First-principles data

crystal  symmetry  system  theory  remark  result  measured
orthorhombic PdHfSi  Pnma  -  DFT-PBE  -  volume 16.3 Å³/atom  volume = 16.05 Å³/atom (diffraction)
monoclinic NiAuY2O6  P21/c  -  DFT-r2SCAN  -  largest spin moment on one atom 1.440 μB  -
cubic GaN  Fm-3m  on the lattice of AlN  PET-OMAD-S (machine-learned potential)  -  bulk modulus 377 GPa  GaN (rock salt, Fm-3m): bulk modulus = 208 GPa (high-pressure phase, bulk sample, high-pressure X-ray diffraction)
monoclinic GeSi2  Cm  +1.6% uniaxial strain along [010]  GFN1-xTB (tight binding)  -  hole mass (harmonic mean over directions) 0.382 m_e; energy relative to the unstrained cell 1.880 meV/atom; uniaxial stress, positive in tension 1.534 GPa  -
tetragonal CuAg  P4/mmm  +3% uniaxial strain along [001], other dimensions held  DFT (LDA)  -  density of states within about 0.2 eV of the Fermi level 0.270 states/eV per atom; mean Fermi velocity 10.32 10⁵ m/s  -
cubic Ru2LaNaO6  Fm-3m  -  DFT-PBE  -  density of states within about 0.2 eV of the Fermi level 0.529 states/eV per atom; spin polarisation near the Fermi level 5.58 %; largest spin moment on one atom 1.097 μB  -
orthorhombic PbBa2Sb2  Cmc21  -  PET-OMat-S (machine-learned potential)  -  shear modulus (Hill average) 11.80 GPa; Young's modulus (Hill average) 30.68 GPa; Poisson's ratio (Hill average) 0.300; longitudinal speed of sound in a polycrystal 2.643 km/s; transverse speed of sound in a polycrystal 1.412 km/s; elastic Debye temperature 136.5 K  -
rock-salt InN  Fm-3m  started as rocksalt  DFT-PBE  -  density 8.243 g/cm³; mean distance to the nearest neighbour 2.350 Å; lattice constant a 4.700 Å; shortest distance from In to another atom 2.350 Å  InN (P63mc): density = 6.89 g/cm³ (298 K, Archimedean displacement)
Ga2Al2Sb3As  R3m  +1% biaxial strain in the (11-20) plane, other dimensions held  DFT-HSE06  doubtful: it includes the strain energy of another functional's geometry  energy relative to the unstrained cell 6.351 meV/atom  -
hexagonal HfBaS3  P63/mmc  -  HSE06+D3(BJ)  -  computed band gap 0.93 eV  -
tetragonal CoIn2F4  I4/mmm  -  PET-OMat-S (machine-learned potential)  -  lowest optical phonon at the zone centre (negative if imaginary) -58.77 cm⁻¹  -
trigonal AlGa2P3  P3m1  -  GW (G₀W₀@PBE)  -  computed smallest direct gap 2.743 eV  -
orthorhombic VLi2Se2  Fmm2  -  PET-OMat-S (machine-learned potential)  -  volume 20.6 Å³/atom  -
orthorhombic CdNa2GeO4  Pmm2  -  MACE-MPA-0 (machine-learned potential)  without LO-TO splitting  top optical phonon 551 cm-1  -
orthorhombic MoW2Si6  C222  -2.4% biaxial strain in the (010) plane  DFT (LDA)  -  lattice constant a 4.452 Å; lattice constant b 8.022 Å; lattice constant c 6.411 Å; density 9.170 g/cm³; mean distance to the nearest neighbour 2.491 Å; shortest distance from Si to its first shell of neighbours 2.484 Å  -
monoclinic Ge2Si  C2/m  +1% biaxial strain in the (001) plane, other dimensions held  DFT-PBE  -  energy relative to the unstrained cell 2.386 meV/atom; mean in-plane stress, positive in tension 1.650 GPa  -